We ran PBEsol+D4 on rock-salt CaO in Fm-3m (+3% biaxial strain in the (001) plane, other dimensions held) and found that its calculated smallest direct gap is 3.926 eV. In the lab, unstrained CaO (NaCl structure, Fm-3m) shows a smallest direct gap of 6.88 eV (2 K, at X). We ran PBE0 on ordered In0.5Al0.5Sb in P-4m2 (uniaxial strain ε = +1.6% along [001]) and found that its calculated smallest direct gap is 1.877 eV. When rutile HfO2 in P42/mnm (+1% uniaxial strain along [110]) is calculated with HSE03, the calculated smallest direct gap is 5.235 eV. As measured, unstrained HfO2 (phase not stated) has a smallest direct gap of 5.9 eV. When ordered Sn0.5Ge0.5Se0.5S1.5 in P1 (-1.5% strain along the [001] axis, no transverse cell relaxation) is calculated with GGA-PBE, the calculated smallest direct gap is 1.763 eV. When MgCaF4 in Pmn2_1 is calculated with PBE0@PBE, the calculated smallest direct gap is 9.329 eV. We ran LDA on Na2GeO3 in Cmc2_1 (under 5 GPa) and found that its calculated smallest direct gap is 3.745 eV. When GaAs (-2% equibiaxial strain in (001)) is calculated with r²SCAN0, the calculated smallest direct gap is 1.922 eV. In the lab, unstrained GaAs (sphalerite, F-43m) shows a band gap of 1.42 eV (298 K). When ordered MoS0.25Se1.5Te0.25 in Pm (+4.5% strain along the [010] axis, no transverse cell relaxation) is calculated with HSE06@PBE, the calculated smallest direct gap is 1.536 eV. We ran HSE on GaLaO3 in Imma and found that its calculated smallest direct gap is 5.072 eV. When GaLaO3 (orthorhombic perovskite, Pnma) is measured, the band gap is 4.4 eV. We ran PBE+D3(BJ) on SnZrHfS6 in P3m1 and found that its calculated smallest direct gap is 1.532 eV. We ran HSE06@PBE on Al3InP4 in Amm2 (+1.5% uniaxial strain along [100]) and found that its calculated smallest direct gap is 2.252 eV. When ordered Sn0.75Si0.25O2 in R-3 (+1% equibiaxial strain in (0001)) is calculated with HSE06@PBE, the calculated smallest direct gap is 2.870 eV. We ran GGA-PBEsol on Y2GaAl3N6 in Cm (on the lattice of In2GaAl3N6) and found that its calculated smallest direct gap is 2.474 eV. When ordered Ba0.5Sr0.5Ti0.5Hf0.5O3 in I-4 (+1% equibiaxial strain in (110)) is calculated with HSE, the calculated smallest direct gap is 4.051 eV. We ran HSEsol on chalcopyrite GaAgSe2 and found that its calculated smallest direct gap is 1.248 eV. As measured, it has a band gap of 1.83 eV. When a 2D form of GeBi2Se2Te2 is calculated with PBE+rVV10L, the calculated smallest direct gap is 0.911 eV.